Computed values

Within MACE-MPA-0+D3(BJ) (machine-learned potential), Ga2SeS (P3m1) is found to have a V/N of 23 A^3/atom. Within PBEsol, scheelite-type SrWO4 (under 10 GPa) is found to have a V/N of 13 A^3/atom. Within PBE, Fe3Ni5Zn2 (P4/mmm) (+0.75% biaxial strain in the (001) plane) is found to have a V/N of 12 A^3/atom. Within MACE-MPA-0 (machine-learned potential), ErCoAgB2 (I-4m2) is found to have a V/N of 13 A^3/atom. Within SevenNet-l3i5 (machine-learned potential), NiRu (P4/mmm) is found to have a V/N of 12 A^3/atom. Within vdW-DF-C09, MnNbO4 (I-4m2) is found to have a V/N of 12 A^3/atom. Within PBEsol, kesterite Ag2ZnGeS4 (I-4) is found to have a V/N of 21 A^3/atom. Within PET-OMat-S (machine-learned potential), TaWMo2P4 (Pmm2) is found to have a V/N of 15 A^3/atom. Within rVV10, Sn4S2TeSe (Pm) (under biaxial strain of -2.4% in the (001) plane) is found to have a V/N of 28 A^3/atom. GeSc2Se2Te2 (I-4m2) was studied in PBE, where its V/N equals 27 A^3/atom. rhodochrosite (MnCO3) was studied in PBE, where its V/N equals 11 A^3/atom. Experiment gives MnCO3 (R-3c) a volume of 10.28 Å³/atom (diffraction). ordered GeS0.25Se0.75 (Pm) was studied in LDA, where its V/N equals 21 A^3/atom. Within PET-OMat-S (machine-learned potential), GaAlN2 (P3m1) is found to have a V/N of 11 A^3/atom. Within PBEsol, Co4Hf4Si7 (I4/mmm) (under uniaxial strain of +2% in the [001] direction) is found to have a V/N of 14 A^3/atom. Within PBEsol, VMoN2 (P-6m2) (under biaxial strain of -1% in the (0001) plane) is found to have a V/N of 9 A^3/atom. TiGe2O6 (C222) was studied in SevenNet-0 (machine-learned potential), where its V/N equals 18 A^3/atom. Within r2SCAN+rVV10, W3Ag (Cmmm) is found to have a V/N of 16 A^3/atom. Within r2SCAN, CoPt3Ni2Si3 (I-4m2) is found to have a V/N of 14 A^3/atom. KInClBr (P4mm) (under biaxial strain of +1% in the (100) plane) was studied in PBE, where its V/N equals 30 A^3/atom. Within r2SCAN, In2GaAl3P6 (P-4m2) (under biaxial strain of -1% in the (110) plane) is found to have a V/N of 22 A^3/atom. Within PET-MAD-S 1.6 (machine-learned potential), TaWC2 (R-3m) is found to have a V/N of 11 A^3/atom. Within MACE-MPA-0 (machine-learned potential), VO (I4/mmm) is found to have a V/N of 11 A^3/atom. As measured, VO (Fm-3m) has a volume of 8.57 Å³/atom (diffraction). GaBP2 (P-4m2) was studied in r2SCAN, where its V/N equals 16 A^3/atom. Within LAK, Cd2HgS3 (I-4m2) (+2% biaxial strain in the (001) plane) is found to have a V/N of 27 A^3/atom.